We ran EAM (force field) on AgAl (P213) and found that its average volume per atom is 18 Å^3/atom. In experiments on AgAl (R-3m), the volume is 17.18 Å³/atom (diffraction).
When Sr4Te3 (R-3m) (pressurized to 0.5 GPa) is calculated with r2SCAN (remark: without LO-TO splitting), the maximum zone-center phonon frequency (no LO-TO splitting) is 154 cm⁻¹.